DFT results

Bi4S7Sn [P-3m1] by HSE06 + SOC => undoped Seebeck coefficient (c, 300 K) 362 μV/K, undoped Seebeck coefficient (c, 600 K) 299 μV/K, undoped Seebeck coefficient (c, 900 K) 306 μV/K
Nb2O15P4 [P2_1], S incorporated on the O sublattice (SO), Wyckoff position 2a at (0.16, 0.21, 0.32), chemical potentials most favourable to the defect by r2SCAN with HSE06 band edges (remark: further charges may be stable) => formation energy with Fermi level at valence band top (charge +1) -2.04 eV, formation energy with Fermi level at valence band top (charge 0) 0.41 eV
Fe67B20W13 metallic glass by r2SCAN meta-GGA (remark: a learned potential made the glass) => Young's modulus 168.129 GPa
CoCuNi2Sc4 [R-3m] by r2SCAN meta-GGA => mean spins with what they induce (Co) 0.74 μB
InSiS3 [C2/m], holes by HSE06 + SOC => Seebeck coefficient at 900 K (doping 1e+18 per cm³) 761 μV/K, Seebeck coefficient at 900 K (doping 1e+19 per cm³) 562 μV/K, Seebeck coefficient at 900 K (doping 1e+20 per cm³) 364 μV/K, Seebeck coefficient at 900 K (doping 1e+21 per cm³) 166 μV/K
Mn2Ni15Sr2 [R-3m] by r2SCAN + SOC => orbital moments (spins along c, Sr) -0.002 μB, orbital moments (spins along c, Mn) 0.015 μB, orbital moments (spins along a, Sr) -0.001 μB, orbital moments (spins along a, Mn) 0.014 μB
strontium orthoborate (Sr3(BO3)2) [R-3c], T/K = 300 by r2SCAN meta-GGA => four phonon percent of heat carrying phonons scattering 19, tunnelling percent of conductivity 33
AuRh2Ru [P4/mmm] by r2SCAN meta-GGA => field gradient Vzz (Au) 6.89 ×10²¹ V/m², field gradient's asymmetry (Au) 0.00, quadrupole coupling size (Au) 91.1 MHz, highest NQR line (Au) 45.5 MHz
Mg2IrGa [P63/mmc], 193Ir Mössbauer spectrum by r2SCAN meta-GGA => quadrupole splitting (Ir) -0.55 mm/s, field gradient Vzz (Ir) -3.56 ×10²¹ V/m², field gradient's asymmetry (Ir) 0.00
BaPdAuSn2 [P4/nmm] by r2SCAN meta-GGA => field gradient Vzz (Au) -1.41 ×10²¹ V/m², field gradient's asymmetry (Au) 0.00, quadrupole coupling size (Au) 18.6 MHz, highest NQR line (Au) 9.30 MHz
Al5FeZr [P4/mmm] by r2SCAN + SOC => magnetic anisotropy constant -0.20 MJ/m³, magnetic anisotropy energy -0.14 meV per magnetic atom
F-43m InSb(100) on I-42d ZnSnSb2(100), fit 3 by HSE06 hybrid DFT (remark: not checked against measurements) => valence offset (film less substrate) -0.07 eV, conduction offset (film less substrate) -0.35 eV
CrAu4 [I4/m] by r2SCAN meta-GGA => quadrupole coupling size (Au) 37.6 MHz, highest NQR line (Au) 20.5 MHz
TeO3(10-11) (R-3c)/PbS(100) (Fm-3m) junction by r2SCAN+rVV10 with HSE06 band edges (remark: this method missed its lab check) => conduction offset (film less substrate) -0.33 eV
α-cupric pyrophosphate [C2/c], T/K = 300 by r2SCAN meta-GGA => four phonon percent of heat carrying phonons scattering 14, tunnelling percent of conductivity 12
D022 vanadium trialuminide by r2SCAN0 => formation energy -0.42 eV per atom [expt.: formation enthalpy = -111 kJ/mol (at 298 K, by calorimetry)]